Calculated properties

We ran r2SCAN on CsBiRe2O8 [P-3m1, trigonal] (ε_biax = +1.5% in the (0001) plane) and found that its strain normal to the (0001) plane is -1.721 %. When SnPbGe2Si16 [Pm, monoclinic] is calculated with PBE, the shortest distance from Ge to its first shell of neighbours is 2.422 Å and the longest distance from Ge to its first shell of neighbours is 2.432 Å. We ran LDA on ordered Zr0.5Ti0.5N [P-6m2, hexagonal] (ε_biax = -1.5% in the (0001) plane) and found that its density of states within about 0.2 eV of the Fermi level is 0.284 states/eV per atom, its mean Fermi velocity is 4.461 10⁵ m/s, its energy relative to the unstrained cell is 10.13 meV/atom and its mean in-plane stress, positive in tension is -9.981 GPa. When HfO2 [Pca21] is calculated with PW91 (remark: doubtful: it includes the strain energy of another functional's geometry), the formation energy is -3.62 eV/atom. As measured, HfO2 (phase not stated) has a formation enthalpy of -271.5 kcal/mol (298 K). When CSiO4 [I-4, tetragonal] is calculated with PBE+U, the volume is 10.4 Å³/atom. When InAlAsP [Pmm2, orthorhombic] (ε_biax = -3% in the (001) plane) is calculated with PET-MAD-S 1.6 (machine-learned potential), the energy relative to the unstrained cell is 14.00 meV/atom and the mean in-plane stress, positive in tension is -3.163 GPa. We ran PBE on B2 RbBr (uniaxial [110] strain of +2.25%) and found that its computed band gap is 3.88 eV. As measured, unstrained RbBr (rocksalt, Fm-3m) has a band gap of 7.4 eV. When rutile VO2 (uniaxial [001] strain of -2%) is calculated with r²SCAN+rVV10, the magnetic moment is 0.33 μB/atom. When simple cubic Bi [Pm-3m] is calculated with r2SCAN, the density of states within about 0.2 eV of the Fermi level is 0.535 states/eV per atom. When a sheet of ZrSe2 (on the lattice of SnSe2) is calculated with PBE, the computed band gap is 0.71 eV. We ran PBEsol on Co3NiCu [R3m] (-0.8% uniaxial strain along [0001]) and found that its density of states within about 0.2 eV of the Fermi level is 0.901 states/eV per atom, its spin polarisation near the Fermi level is -65.43 %, its largest spin moment on one atom is 1.701 μB and its energy relative to the unstrained cell is 1.006 meV/atom. We ran LDA on scheelite-type KTcO4 [I41/a] (at 3 GPa) and found that its volume is 14.2 Å³/atom. When KTcO4 (I41/a) at ambient pressure is measured, the volume is 16.99 Å³/atom (diffraction). When FeCr3O7 [R-3, rhombohedral] is calculated with PBE+U, the volume is 11.7 Å³/atom. We ran AM05 on hcp Cd (remark: without LO-TO splitting) and found that its highest zone-center phonon is 127 cm-1. When K2LiOs2O6 [R-3, rhombohedral] is calculated with PBE, the magnetic moment is 0.09 μB/atom. We ran vdW-DF-cx on ordered Ge0.5Si2.5N4 [I-4, tetragonal] and found that its computed band gap is 3.55 eV.